Calculated properties

DFT (r2SCAN) gives trigonal RbAg3Te2 in P-3m1 a volume of 37 Å³ per atom. In the lab, RbAg3Te2 (C2/m) shows a volume of 28.47 Å³/atom (diffraction).

PET-MAD-S 1.6 (machine-learned potential) predicts that tetragonal Au2ZnGeTe4 in I-42m has a volume of 30 Å³ per atom.